At the PBEsol level, Si3As3N [P63/m] shows a single-crystal elastic constant C33 of 114.6 GPa, a single-crystal elastic constant C44 of 35.45 GPa, a polycrystalline Poisson's ratio ν (Hill average) of 0.304, a vL (polycrystal) of 5.488 km s⁻¹, a transverse elastic wave velocity in the polycrystal of 2.910 km s⁻¹ and a Debye temperature (elastic) of 356.0 K. According to PBE, a Ni atom occupying a Li lattice site in LiBC5 [Amm2, No. 38] (16.7% Ni substitution) has an a of 3.794 Å, a lattice parameter b of 7.634 Å, a lattice constant c of 4.434 Å, a doped-site bond distance d_avg, averaged over the 12 nearest neighbours of 2.393 Å and a volume change per atom of -1.556 %. At the PW91 level, AgInTe2 (silver indium telluride) [R3m, No. 160] shows a density of states within about 0.2 eV of the Fermi energy of 0.475 states/eV per atom and a mean Fermi velocity ⟨vF⟩ of 6.189 10⁵ m/s. According to PBE, the (11-20) surface plane of LaTiTaO6 [P312, No. 149] (film thickness 7.9 Å) has a VBM depth below vacuum of 6.57 eV. At the PET-MAD-S 1.6 (machine-learned potential) level, Zr2Rh2BiSb [R3m] shows a volume per atom of 21.3 A^3/atom. According to SevenNet-0 (machine-learned potential), Ni substituting for Co in WCoSi4 [P4/mmm] (1 in 4) has a substitution energy of 0.29 eV. At the LDA level, a S atom occupying a Se lattice site (6-fold site) in a sheet of Sb4Se3Te3 (on 1 of 6 sublattice sites) shows an electron affinity χ of 4.84 eV. According to PBEsol, a Cl atom occupying a Se lattice site (next to 2 Ti and 1 Zr) in a sheet of ZrTiSe4 (on 1 of 24 sublattice sites) has a substitution energy of -0.99 eV. According to PBEsol, rock-salt lithium chloride [Fm-3m, No. 225] has a volume per atom of 16.2 A^3/atom. As measured, it has a volume of 17.00 Å³/atom (diffraction). At the PBE level, a neutral Si antisite on the Zr site in zircon-type ZrSiO4 (36-atom simulation cell, with respect to the elemental phases) (remark: doubtful: it includes the strain energy of another functional's geometry) shows a formation enthalpy of 6.72 eV. At the HSE06 level, the (010) surface of InBr [Cmcm] (12.1 Å film) shows a VBM depth below vacuum of 4.44 eV. According to PBE, the (010) surface plane of GaAl4As5 [Imm2, No. 44] (film thickness 10.1 Å) has a VBM depth below vacuum of 5.20 eV. According to HSE06, a sheet of WSeTe (remark: doubtful) has an electron affinity χ of 3.68 eV. According to PBE+D3, Bi4Sb4S6Te3Se3 [Pm, No. 6] (remark: doubtful: it includes the strain energy of another functional's geometry) has a mixing energy relative to Bi2Sb2S3Se3 and Bi2Sb2S3Te3 in the Cm structure of 9.690 meV atom⁻¹. According to PET-MAD-S 1.6 (machine-learned potential), Co2Al5 [C2/m, No. 12] has a volume per atom of 13.4 A^3/atom. As measured, Co2Al5 (P63/mmc) has a volume of 13.67 Å³/atom (diffraction). According to PBE, a 2D sheet of W2Mo2SeS3Te4 (remark: doubtful) has an electron affinity χ of 4.48 eV.